compound	space group	experiment	functional	remark	result
CsAu3S2	P-3m1	volume 28.11 Å³/atom (diffraction)	PBE	-	average volume per atom 33.2 Å³/atom
D03 Cr₃Al	Fm3̄m	-	PBE	doubtful	DOS within ~0.2 eV of E_F 0.356 states/eV per atom; average electron speed at the Fermi level 2.148 10⁵ m/s; electron spin polarization in an energy window around E_F -38.95 %; largest local magnetic moment (spin contribution) 2.148 μB